{"formula": "GaTeBr", "sg": "Pnma", "xc": "HSE06+D3", "computed band gap [eV]": 2.9}
{"formula": "Gd2Ta2O5N2", "sg": "I4122", "xc": "HSE06", "computed band gap [eV]": 3.9}
{"formula": "thionyl fluoride", "sg": "Pca2_1", "xc": "HSE06+D3", "computed band gap [eV]": 7.2}
{"formula": "ZnMgGe2As4", "sg": "Pc", "xc": "HSE06", "computed band gap [eV]": 1.3}
{"formula": "Zn3HgSe2S2", "sg": "Fmm2", "xc": "HSE06", "computed band gap [eV]": 1.8}
{"formula": "hafnium monoxide", "sg": "P-62m", "xc": "HSE06", "computed band gap [eV]": 0.1}
{"formula": "Zr4Mo3Re3Tc2", "sg": "Pm", "xc": "r2SCAN", "computed band gap [eV]": 0.0}
{"formula": "Be6As2Se3", "sg": "I-4m2", "xc": "TASK", "computed band gap [eV]": 2.2}
{"formula": "pyrite-type manganese diselenide", "sg": "Pa-3", "xc": "HSE06", "computed band gap [eV]": 1.6}
{"formula": "barium zinc fluoride", "sg": "P2_1/c", "xc": "HSE06", "computed band gap [eV]": 7.2}
{"formula": "yttrium phosphate", "sg": "P2_1/c", "xc": "an optimally tuned hybrid with spin-orbit coupling", "computed band gap [eV]": 9.2, "experiment": "YPO4 (I41/amd): optical gap = 8.55 eV (powder, 7 K, exciton peak in VUV luminescence excitation spectrum)"}
{"formula": "Y4C3", "sg": "I-43d", "xc": "HSE06", "computed band gap [eV]": 1.1}
{"formula": "iron(II) oxide", "sg": "C2/m", "xc": "HSE06", "computed band gap [eV]": 1.7}
{"formula": "GaRa3N3", "sg": "Cmcm", "xc": "HSE06", "computed band gap [eV]": 0.9}
{"formula": "TiHfBa2O6", "sg": "Fm-3m", "xc": "G0W0 with spin-orbit coupling", "computed band gap [eV]": 4.3, "experiment": "BaHf0.5Ti0.5O3 (alloy, amorphous): optical gap = 4.6 eV (film, direct allowed transition fit, spectroscopic ellipsometry)"}
{"formula": "Na2KAs", "sg": "Fm-3m", "xc": "HSE06", "computed band gap [eV]": 1.3}